AuNi₇ (P4/mmm), -1.5% isotropic strain within the (001) plane by EAM (force field) => V/N 11 Å^3/atom
ordered GaP₀.₇₅As₀.₂₅ (Amm2), pressure: 1.5 GPa by GFN1-xTB (tight binding) => V/N 22 Å^3/atom
N₄Nb₂TaV (P3m1), P3m1 ordering, 9% unlike pairs by r2SCAN meta-GGA => V/N 10 Å^3/atom
Ag₃Cu₃Sn₂ (P4mm), pressure: 2.5 GPa by PET-OMat-S (machine-learned potential) => V/N 17 Å^3/atom
ordered W₀.₅Mo₀.₅S₁.₅Se₀.₅ (P3m1), +2% isotropic strain within the (0001) plane by optB88-vdW => V/N 20 Å^3/atom
β-K2SO4-type Ba₂O₄Si, -1.5% isotropic strain within the (010) plane by rigid-ion Morse (force field) => V/N 16 Å^3/atom; vs measured: unstrained Ba2O4Si (Pnma): volume = 15.84 Å³/atom (diffraction)
ordered SnS₀.₇₅Se₀.₂₅ (Cmmm), +0.75% isotropic strain within the (001) plane by DFT (PBEsol) => V/N 25 Å^3/atom
NaLi2F3 (P2/m), +1% biaxial strain in the (010) plane by PET-MAD-S 1.6 (machine-learned potential) => V/N 10 Å^3/atom
Ge3Si (R3m), -0.75% biaxial strain in the (0001) plane by DFT-LDA => V/N 21 Å^3/atom
Li₂Mn₃O₈Zr (Cc) by PBE+U => V/N 11 Å^3/atom
Ni₃PdSi₂Sn₂ (Pm) by PET-OMat-S (machine-learned potential) => V/N 16 Å^3/atom
Si₆Ta₂Zr (C222) by MACE-MPA-0 (machine-learned potential) => V/N 15 Å^3/atom
B2 OsSi by DFT (PBEsol) => V/N 13 Å^3/atom; vs measured: OsSi (P213): volume = 13.22 Å³/atom (diffraction)
O₆RbTe₂ (Fd-3m) by MACE-MPA-0 (machine-learned potential) => V/N 16 Å^3/atom
BFe₃V₃ (Fd-3m) by DFT (PBE) => V/N 12 Å^3/atom
InS (P-6m2), +1.5% isotropic strain within the (0001) plane by DFT-LDA => V/N 25 Å^3/atom; vs measured: unstrained InS (Pnnm): volume = 23.29 Å³/atom (diffraction)
AlCl₃ (C2/m) by PET-OMAD-S+D3(BJ) (machine-learned potential) => V/N 21 Å^3/atom; vs measured: volume = 22.09 Å³/atom (diffraction)
Cd₆S₂SeTe₃ (P31m) by r2SCAN meta-GGA => V/N 31 Å^3/atom
B1 AlN, -3% isotropic strain within the (001) plane by PET-MAD-S 1.6+D3(BJ) (machine-learned potential) => V/N 8 Å^3/atom; vs measured: unstrained AlN (P63mc): volume = 10.43 Å³/atom (diffraction)
wurtzite ZnSe (P63mc), -0.5% uniaxial strain along [0001] by DFT (PBE) => V/N 23 Å^3/atom; vs measured: unstrained ZnSe (P63mc): volume = 22.39 Å³/atom (diffraction)
ordered Ga₀.₅Al₀.₅Sb (P3m1), -3% isotropic strain within the (11-20) plane by PET-OMat-S (machine-learned potential) => V/N 29 Å^3/atom
TaNbCo6 (P4/mmm), +1.5% uniaxial strain along [001] by DFT (PBEsol) => V/N 12 Å^3/atom
Ag2GaAlS4 (I-4), +0.8% biaxial strain in the (001) plane by PET-OMAD-S (machine-learned potential) => V/N 21 Å^3/atom
AuErNi₄ (F-43m) by MACE-MPA-0 (machine-learned potential) => V/N 14 Å^3/atom